{"formula": "Fe7As", "sg": "C2/m", "xc": "DFT (r2SCAN)", "magnetic moment [μ_B/atom]": 2.32}
{"formula": "Fe2AlB2", "sg": "Cmmm", "experimental value": "saturation moment per atom 0.5 μB (orthorhombic AlFe2B2 type, powder, SQUID magnetometry)", "xc": "DFT (PBE)", "magnetic moment [μ_B/atom]": 0.53}
{"formula": "NaAuO2", "sg": "C2/c", "xc": "DFT (r2SCAN)", "magnetic moment [μ_B/atom]": 0.00}
{"formula": "GeAsH3Br4", "sg": "P1", "xc": "r2SCAN+D4", "magnetic moment [μ_B/atom]": 0.00}